Simulation summary

GGA-PBE predicts that the (001) facet of heideite (FeTi₂S₄) (t_film = 5.3 Å) has a net moment of 0.42 μB per atom.
HSE predicts that a sheet of BiSbSeTe₂ (#160) (3-layer slab) has a theoretical smallest direct gap of 0.289 eV.
GGA-PBEsol gives a Zn dopant on a Ga site (Zn_Ga) (site 6 of 6) in Ga₆Al₂PAs₇ (#156) (1 of 18 replaced) a lattice constant a of 3.965 Å, a lattice constant c of 26.24 Å, a mean distance from the doped site to its 4 nearest neighbours of 2.427 Å and a change in volume per atom of -0.296 %.
EAM (force field) gives the (100) surface of PdAg2 (C2/m) (12.7 Å film) a surface energy of 1.39 J/m².
MACE-MPA-0 (machine-learned potential) gives a neutral vacant Si site (Va_Si) (next to 9 Si, 2 Ti and 3 Zr) in ZrTiSi₄ (#22) (36-site supercell, all Δμ = 0 relative to the elemental phases) a defect formation energy of 1.85 eV.
WC predicts that a P dopant on a Te site (P_Te) in Mo₂Se₃Te (#156) (1 of 4 replaced) has a theoretical widest gap near the Fermi level of 0.481 eV and a theoretical gap between filled and empty levels of 0.000 eV. When Mo2Se3Te (alloy, P63/mmc) is measured, the optical gap is 1.42 eV (1 layer, photoluminescence peak).
rev-vdW-DF2 predicts that a neutral vacant Mo site (Va_Mo) in WMoS₄ (#187) (24-atom simulation cell) has a mean outward shift of the defect site's first shell of neighbours of -0.007 Å and a largest shift of a host atom of 0.034 Å.
DFT-LDA gives the (110) facet of FePtGa₂ (#123) (t_film = 10.5 Å) (remark: doubtful) a work function of 5.18 eV.
GGA-PBEsol predicts that the (001) surface of rutile TiO2 (P42/mnm) (7.4 Å film) has a surface energy of 1.80 J/m². In the lab, TiO2 (rutile, P42/mnm) shows a mean surface energy of 2.2 J/m² (anhydrous surface).
GGA-PBEsol predicts that the (100) facet of MgCo₃O₄ (#12) (t_film = 9.5 Å) (remark: not the ground state; doubtful) has a spin polarisation near the Fermi level of -92.13 %.
PET-MAD-S 1.6 (machine-learned potential) predicts that an As dopant on a Sn site (As_Sn) in Ag₆InSn (#123) (1 of 4 replaced) has a substitution energy of 0.24 eV.
r²SCAN gives the (100) facet of YSc₂In₃N₆ (#12) (t_film = 20.9 Å) an electron affinity of 2.65 eV.